Computed values

Compound; Space group; Case; Functional; Result; measured
Co1 Cu1 Pt2(112̄0) surface; R3m; 8.0 Å thick layer; DFT-HSE06; net spin moment 0.71 μB/atom; -
La1 N1 Ni1; P4₂/mmc; -; r²SCAN+rVV10; electronic density of states near the Fermi level (within about 0.4 eV) 0.474 states/eV per atom; -
C40 NbSi₂(0001) surface; -; 8.8 Å thick layer; r²SCAN+rVV10; WF 4.06 eV; NbSi2 (P6222): work function = 4.2 eV
Cr3 Mo5 N8; P3m1; S on the N site (site 7 of 8), S doping level: 12.5%; DFT-r2SCAN; electronic density of states near the Fermi level (within about 0.4 eV) 0.593 states/eV per atom; -
LiYS2; I41/amd; (101) surface, 9.7 Å film; DFT-r2SCAN; computed bandgap 2.86 eV; -
As4 Si2 Sr3; C2/c; -; PET-OMat-S+D3(BJ) (machine-learned potential); atomic volume 26.4 Å3/atom; volume = 26.78 Å³/atom (diffraction)
ScBr3; R-3; sheet, 3 layers; HSE12; E_vac − E_CBM 3.54 eV; -
Ca2 Co4 Ge3 P1; P4mm; -; vdW-DF-C09; "electronic density of states near the Fermi level (within about 0.4 eV) 0.625 states/eV per atom; spin polarization ratio near the Fermi energy 5.67 %; maximum atom-resolved spin moment 0.291 Bohr magnetons"; -
S1 Se1 Zr1; Pmn2₁; -; DFT (LDA); computed minimum vertical band gap 0.657 eV; -
Co1 Rh1 W2; I4/mmm; Al on the Co site, 1 out of 8; optB86b-vdW; electronic density of states near the Fermi level (within about 0.4 eV) 0.668 states/eV per atom; -
Br3 Cd3 Sb1; Pm; Li on the Cd site (site 1 of 3), 1 out of 12; DFT-HSE06; "computed maximum gap around the Fermi energy 0.753 eV; computed highest occupied to lowest unoccupied eigenvalue gap 0.000 eV"; -
Cu2 Ge1 La2 Sn1; P6̄m2; -; DFT-PBEsol; atomic volume 22.7 Å3/atom; -